First-principles data

| Formula | Symmetry | System | Theory | Result | experimental value |
|---|---|---|---|---|---|
| Lu3HfV4O12 | P21/m | - | r2SCAN | magnetic moment per atom 0.45 Bohr magnetons per atom | - |
| (1 2 1)-oriented SrRhO3 surface | Pnma | - | r2SCAN | surface energy per unit area 1.27 J/m^2 | - |
| Na12Ag3GaCl16 | Im-3m | - | r2SCAN+rVV10 | energy relative to the most stable decomposition products 58 meV per atom | - |
| Na6Ag4Mg5Si5O20 | Pc | - | r2SCAN+rVV10 | cell volume per atom 12.6 Å³/atom | - |
| MnCoSi2 | P21 | - | r2SCAN | formation energy -0.36 eV per atom | - |
| CsTa16C8P4Se8 | P3m1 | - | r2SCAN | magnetic moment per atom 0.00 Bohr magnetons per atom | - |
| Ba2IrNbO6 | P6_3mc | - | HSE06 | cell volume per atom 13.6 Å³/atom | - |
| Sr3SiO5 | P4/ncc | - | PBEsol | cell volume per atom 14.3 Å³/atom | volume 14.32 Å³/atom (diffraction) |
| Pb4PtIr3O14 | R-3m | point defect V_{Pb}^{0}, Pb-rich | r2SCAN | defect formation enthalpy ΔHf 2.72 eV | - |
| TiSn3Ge4O12 | P-1 | - | r2SCAN | magnetic moment per atom 0.00 Bohr magnetons per atom | - |
| Co5Ni2Sn6Sb | P6/mmm | no spin | r2SCAN | cell volume per atom 16.7 Å³/atom | - |
| K3WO5 | Pnma | - | r2SCAN+U | highest magnetic moment on any atom 0.88 Bohr magnetons; saturation magnetisation μ_0M_s 0.00 T; energy change from FM to the most stable non-FM ordering -76 meV per magnetic atom | - |
| Cu2SiS3 | Imm2 | - | r2SCAN | cell volume per atom 17.4 Å³/atom | - |
| MnFe14Ga | Cmmm | - | r2SCAN | formation energy 0.00 eV per atom | - |
| MgPd | Pnma | - | LDA | formation energy -0.63 eV per atom | - |
| Y3Ni8 | Im-3m | - | r2SCAN | formation energy -0.32 eV per atom | - |
| (0 1 0)-oriented Be3(PO4)2 surface | Fdd2 | - | r2SCAN | surface energy per unit area 0.51 J/m^2 | - |
| LuZn8Co15S32 | R-3m | - | r2SCAN | bulk modulus B0 112 GPa | - |
| Sr5Ta6O20 | P-1 | - | r2SCAN | magnetic moment per atom 0.00 Bohr magnetons per atom | - |
| Ni23Ge6Se4 | C222 | - | r2SCAN+rVV10 | formation energy -0.27 eV per atom | - |
| akimotoite (MgSiO3) | - | - | HSE06+D3 | magnetic moment per atom 0.00 Bohr magnetons per atom | - |
| BaTi10Ga26O5 | I4/mmm | - | r2SCAN | cell volume per atom 15.0 Å³/atom | - |
| VW4MnZn6Al12 | Pm | - | r2SCAN+rVV10 | formation energy -0.15 eV per atom | - |
| (0 0 1)-oriented CaSc2O4 surface | Pnma | - | G0W0@r2SCAN, with the vacuum from r2SCAN | G0W0 ionization potential of the most stable surface 7.28 eV; electron affinity χ of the lowest-energy surface from G_0W_0 1.21 eV | - |